Simulation summary

With r²SCAN+D3(BJ), we obtain for V4TiC5 in R-3m (-1% biaxial strain in the (0001) plane) a mean atomic volume of 8.9 Å³/atom.

With GFN1-xTB (tight binding), we obtain for orthorhombic PbNb₆S₁₆ in #38 (at p = 2 GPa) (remark: doubtful: it relaxed to a cell whose proportions differ from the given one's by over 8%) a mean atomic volume of 19.3 Å³/atom.

With DFT-PBEsol, we obtain for monoclinic Hf₂TiPd₄P₄ in #6 (-0.75% [001] uniaxial strain) a mean atomic volume of 15.7 Å³/atom.

With DFT-PBEsol, we obtain for hexagonal ScTaPt₄Ga₂ in #187 a mean atomic volume of 16.4 Å³/atom.

Calculations on orthorhombic Ag₂POF₅ in #44 with SOGGA yield a mean atomic volume of 15.8 Å³/atom.

Calculations on tetragonal ScRh in #123 with vdW-DF3-opt2 yield a mean atomic volume of 16.4 Å³/atom. Experimentally, ScRh (Pm-3m) has a volume of 16.45 Å³/atom (diffraction).

Calculations on 1T-molybdenum disulfide (at p = 1 GPa) with GFN1-xTB (tight binding) (remark: doubtful: it relaxed to a cell whose proportions differ from the given one's by over 8%) yield a mean atomic volume of 17.8 Å³/atom. Measurements on MoS2 (R3m) at ambient pressure find a volume of 17.73 Å³/atom (diffraction).

With DFT-r2SCAN, we obtain for tetragonal MgLaYAl in #131 a mean atomic volume of 27.2 Å³/atom.

Calculations on C40 titanium disilicide (+1% [11̄00] uniaxial strain) with DFT-r2SCAN yield a mean atomic volume of 14.1 Å³/atom. Experimentally, unstrained TiSi2 (Fddd) has a volume of 14.14 Å³/atom (diffraction).

With DFT-PBEsol, we obtain for tetragonal Tl₂IrBr₅ in #123 a mean atomic volume of 31.4 Å³/atom.

Calculations on tetragonal CsCuC₂ in #131 with DFT-PBEsol yield a mean atomic volume of 27.4 Å³/atom.

With DFT-PBEsol, we obtain for orthorhombic Ti₂W₂Co₂NiPt in #65 (-1% equibiaxial strain in (001)) a mean atomic volume of 13.1 Å³/atom.

With DFT-r2SCAN, we obtain for Ni3Ir4 in I4/mmm a mean atomic volume of 12.7 Å³/atom.

With SevenNet-0 (machine-learned potential), we obtain for hexagonal TiFeIr₆ in #187 (remark: not the ground state) a mean atomic volume of 14.1 Å³/atom.

With HISS, we obtain for tetragonal VCoGe₂ in #129 (-0.5% equibiaxial strain in (001)) a mean atomic volume of 13.0 Å³/atom.

With DFT-r2SCAN, we obtain for CaTiF6 in Fm-3m (+1% biaxial strain in the (001) plane) a mean atomic volume of 17.9 Å³/atom. In experiments on unstrained CaTiF6 (R-3m), the volume is 16.99 Å³/atom (diffraction).

Calculations on trigonal Ca₃SrTa₂O₉ in #164 with MS1 yield a mean atomic volume of 15.2 Å³/atom.

With MACE-MPA-0 (machine-learned potential), we obtain for tetragonal Sc₂VAsO₈ in #82 (-1% [001] uniaxial strain) a mean atomic volume of 10.7 Å³/atom.

With BEEF-vdW, we obtain for AgCo4Ni3 in P3m1 (-2.25% biaxial strain in the (0001) plane) a mean atomic volume of 11.6 Å³/atom.

With PET-OMat-S (machine-learned potential), we obtain for orthorhombic Ga₂AlTe₄ in #42 a mean atomic volume of 33.4 Å³/atom.

Calculations on tetragonal Ti₃VFe₄ in #123 with MACE-MPA-0 (machine-learned potential) yield a mean atomic volume of 12.7 Å³/atom.

Calculations on trigonal HfWSe₄ in #164 with rVV10 yield a mean atomic volume of 23.4 Å³/atom.

Calculations on tetragonal Fe₄Pt₅Ni in #123 with DFT-r2SCAN yield a mean atomic volume of 13.8 Å³/atom.

With DFT-PBEsol, we obtain for orthorhombic Cu₂CdSnSe₃Te in #39 a mean atomic volume of 25.3 Å³/atom.